Computed values

When cubic LiAg2Al (Fm-3m) is calculated with DFT (r2SCAN), the volume per atom is 15.5 Å3/atom. In experiments on LiAg2Al (Fm-3m), the volume is 15.74 Å³/atom (diffraction).

When tetragonal YRuSi3 (I4mm) is calculated with DFT (r2SCAN), the volume per atom is 16.9 Å3/atom.

We ran DFT (r2SCAN) on tetragonal zirconium nitride chloride (P4/nmm) and found that its volume per atom is 17.8 Å3/atom. When ZrNCl (R-3m) is measured, the volume is 17.29 Å³/atom (diffraction).

We ran DFT (r2SCAN) on rhombohedral RbHSO3 (R3m) and found that its volume per atom is 15.2 Å3/atom.

We ran DFT (r2SCAN) on orthorhombic Re2RuB (Cmcm) and found that its volume per atom is 12.1 Å3/atom.

When tetragonal LaRh2Si2 (I4/mmm) is calculated with r2SCAN+rVV10, the volume per atom is 17.4 Å3/atom.

When trigonal Y2CBr2 (P-3m1) is calculated with HSE06+D3, the volume per atom is 22.8 Å3/atom.

We ran DFT-PBEsol on rhombohedral AuSn2Sb7 (R3m) and found that its volume per atom is 27.1 Å3/atom.

We ran DFT (r2SCAN) on BaPdP (P-6m2) and found that its volume per atom is 24.4 Å3/atom.

When LiNbMoO6 (Pc) is calculated with DFT (r2SCAN), the volume per atom is 11.9 Å3/atom.

We ran DFT (r2SCAN) on orthorhombic Ca3ErGa2 (Pmn21) and found that its volume per atom is 27.5 Å3/atom.

We ran r2SCAN+rVV10 on tetragonal Li2TlBi2 (I4mm) and found that its volume per atom is 25.1 Å3/atom.

When triclinic BiTe2Br4 (P-1) is calculated with r2SCAN+rVV10, the volume per atom is 35.1 Å3/atom.

We ran DFT (r2SCAN) on tetragonal YNiAsO (P4/nmm) and found that its volume per atom is 15.5 Å3/atom.

When tetragonal Li21Nb3Cu2Te4 (P4/nmm) (without spin polarization) is calculated with DFT (r2SCAN), the volume per atom is 20.7 Å3/atom.

When Li2TeO4 (P4122) is calculated with DFT (r2SCAN), the volume per atom is 10.8 Å3/atom. In the lab, it shows a volume of 10.82 Å³/atom (diffraction).

When hexagonal Ca2La3Ge3 (P63/mcm) is calculated with DFT-PBE, the volume per atom is 29.5 Å3/atom.

When BaCd2As2 (I4/mmm) is calculated with DFT (r2SCAN), the volume per atom is 26.6 Å3/atom.

We ran DFT (r2SCAN) on rhombohedral TlZrS2 (R-3m) and found that its volume per atom is 26.2 Å3/atom.

When CuTiS2 (R3m) is calculated with DFT-PBEsol, the volume per atom is 15.8 Å3/atom.

When tetragonal Sr2Cd (I4/mmm) is calculated with DFT (r2SCAN), the volume per atom is 40.4 Å3/atom.

We ran HSE06+D3 on delafossite AgScO2 and found that its volume per atom is 13.4 Å3/atom.

When HfZrCu (Ima2) is calculated with DFT (r2SCAN), the volume per atom is 18.7 Å3/atom.

We ran DFT-PBEsol on tetragonal BaHg2In6 (P4/mmm) and found that its volume per atom is 27.1 Å3/atom.

When orthorhombic strontium metaborate (Pbcn) is calculated with r2SCAN+rVV10, the volume per atom is 12.1 Å3/atom. Experimentally, it has a volume of 12.26 Å³/atom (293 K, diffraction).

We ran DFT (r2SCAN) on orthorhombic CaNiGaGe (Cmcm) and found that its volume per atom is 18.4 Å3/atom.

We ran DFT-PBEsol on LiCaCd (Pnma) and found that its volume per atom is 24.8 Å3/atom.

When orthorhombic CsCuSnS3 (P2221) is calculated with DFT (r2SCAN), the volume per atom is 25.4 Å3/atom.

We ran DFT (r2SCAN) on tetragonal NaCa2 (I4/mmm) and found that its volume per atom is 41.0 Å3/atom.

We ran r2SCAN+rVV10 on NiAs-type nickel bismuthide and found that its volume per atom is 18.9 Å3/atom.

We ran DFT (r2SCAN) on monoclinic Sm2VO4(PO4) (Pc) and found that its volume per atom is 12.4 Å3/atom.

When triclinic Cs2Pb2Si4O11 (P-1) is calculated with DFT (r2SCAN), the volume per atom is 17.8 Å3/atom.